Computed values

monoclinic magnesium antimonate (space group C2/m) by PBEsol => formation energy per atom -1.6 eV per atom; vs expt.: MgSb2O6 (bystromite (tetragonal), P42/mnm): formation enthalpy = -1743 kJ/mol (powder, 298.15 K, high-temperature oxide melt solution calorimetry)
Ir3Si2Al (space group P4/mmm) by r²SCAN-L => formation energy per atom -0.5 eV per atom
Cu2PbGe3As6 (space group P1) by BEEF-vdW (remark: doubtful: it includes the strain energy of another functional's geometry) => formation energy per atom 0.0 eV per atom
rhombohedral YAsO₃ (space group R3m) by LDA => formation energy per atom -2.7 eV per atom
NbRuZn (space group P63/mmc) by HSE06 => formation energy per atom 0.1 eV per atom
trigonal Zr₃S₂Se₄ (space group P3m1) by optB88-vdW (remark: doubtful: it includes the strain energy of another functional's geometry) => formation energy per atom -1.5 eV per atom
CaNiC (space group P42/mmc) by r²SCAN => formation energy per atom -0.1 eV per atom
tetragonal CaAuCuGe₂ (space group I4̄m2) by r²SCAN+rVV10 => formation energy per atom -0.4 eV per atom
tetragonal Ca₃PdAg₂ (space group P4/mmm) by PET-MAD-S 1.6 (machine-learned potential) => formation energy per atom -0.4 eV per atom
double perovskite Cs₂NaLuBr₆ by PBEsol+D3 (remark: doubtful: it includes the strain energy of another functional's geometry) => formation energy per atom -2.1 eV per atom
tetragonal V₈Pt (space group I4/mmm) by AM05 (remark: doubtful: it includes the strain energy of another functional's geometry) => formation energy per atom -0.2 eV per atom
monoclinic lithium nickelate (space group P2₁/c) by r²SCAN => formation energy per atom -1.6 eV per atom; vs expt.: LiNiO2 (R-3m): formation enthalpy = -593.2 kJ/mol (powder, 298 K, high-temperature oxide melt drop solution calorimetry)